Compound; Space group; System; Functional; Remark; Theoretical smallest direct gap [eV]; experimental value
elpasolite Rb2KGaF6; Fm-3m; -; DFT (PBE); -; 6.127; -
rocksalt lithium chloride; Fm-3m; -; GW (G₀W₀@LDA); -; 8.971; band gap 9.4 eV (rock salt, mostly low-temperature values)
hexagonal Lu2ZrN2S2; P-6m2; -; PBE0@PBE; -; 3.031; -
orthorhombic strontium zirconium trioxide; Imma; -; DFT (PBE); -; 3.676; -
tetragonal Li4Ti2SiGeO10; P-4m2; -; DFT (PBEsol); -; 3.819; -
alpha-caustic soda; -; -; DFT (PBE); -; 2.850; -
trigonal InGa3Se3S; P3m1; +2.4% equibiaxial strain in (0001); HSE06@PBE; -; 0.954; -
anti-Ruddlesden-Popper Sr4Sb2O; I4/mmm; [100]–[001] shear strain: +6.75%; mBJ; -; 1.543; -
cubic titanium(IV) oxide; Fm-3m; keeping the ZrO2 lattice; GW (G₀W₀@PBE); -; 2.223; unstrained TiO2 (anatase, I41/amd): smallest direct gap 3.98 eV (experiment quoted from earlier work)
wurtzite beryllium telluride; -; -; SCAN; -; 3.111; BeTe (F-43m): smallest direct gap 4.2 eV
monoclinic W2Mo2S3Te5; Pm; -; GW (G₀W₀@PBE); -; 1.429; -
LiCaGaAs2; P3m1; -3.6% biaxial strain in the (0001) plane, other dimensions held; r2SCAN0; -; 1.607; -
InAlO3; Imma; -; optB88-vdW; -; 1.865; -
ZnCdBi4O12; Pm; +1.6% biaxial strain in the (100) plane; r2SCAN meta-GGA; doubtful: the gap is so narrow that the bands may be crossed or inverted; 0.089; -
Hf2ZrTiO8; C2/m; -2.25% biaxial strain in the (001) plane; DFT (PBE); -; 2.600; -
cubic perovskite lead(II) zirconate; -; initial space group: Pm-3m; DFT-LDA; -; 2.344; -
orthorhombic GeTiO4; Cmmm; keeping the GeSiO4 lattice; GW (G₀W₀@LDA); -; 3.420; -
InB7N4P4; Pmm2; -; GFN1-xTB (tight binding); doubtful: the gap is so narrow that the bands may be crossed or inverted; 0.442; -
wurtzite magnesium monoxide; -; -; DFT (PBEsol); -; 3.384; MgO (Fm-3m): band gap 7.8 eV
orthorhombic Al4As3Sb; Pmm2; keeping the Ga4As3Sb lattice; HSE06 hybrid DFT; -; 1.563; -
cubic Al3GaN4; Pm-3m; +0.75% equibiaxial strain in (001); GW (G₀W₀@PBEsol); -; 3.415; Al0.75Ga0.25N (alloy, wurtzite, P63mc): band gap 5.25 eV (film, 300 K, deep-UV photoluminescence)
orthorhombic Na2YTe2F; Cmmm; -; HSE06@PBE; -; 2.104; -
trigonal MgCd3O4; P3m1; +1% axial strain in the [0001] direction; HSE06@PBE; -; 1.429; -
rhombohedral ScInO3; R32; -; DFT (PBE); -; 3.192; -
tetragonal PbSc2ZrO6; I-42m; keeping the PbAl2ZrO6 lattice; DFT (PBE); -; 2.764; -
tetragonal BaSnO2; P4mm; keeping the PbSnO2 lattice; r2SCAN+rVV10; -; 1.610; -
Mo2SSe3; -; freestanding sheet, uniaxial Δa/a0 = +4% at fixed transverse dimensions, with a the shortest lattice vector; DFT (PBEsol); -; 1.300; -
cubic thallium monochloride; Fm-3m; +2.25% axial strain in the [001] direction; HSE06@PBE; -; 3.334; unstrained TlCl (CsCl structure, Pm-3m): smallest direct gap 3.41 eV (4.2 K, X6+ to X6-)
orthorhombic boron nitride; Fmm2; +2.4% equibiaxial strain in (010); rev-vdW-DF2; -; 4.320; BN (hexagonal (layered), P63/mmc): smallest direct gap 6.42 eV (film, 300 K, photocurrent excitation spectroscopy)
Zr2PbSiO8; I-4m2; -; vdW-DF-cx; -; 2.250; -
zincblende carborundum; -; -; GW (G₀W₀@PBE); -; 5.577; smallest direct gap 6.0 eV (cubic, 300 K)
wurtzite ZnS; P63mc; -0.8% biaxial strain in the (0001) plane; HSE06@PBE; -; 3.474; unstrained ZnS (2H, P63mc): band gap 3.91 eV (2 K, gap at Gamma)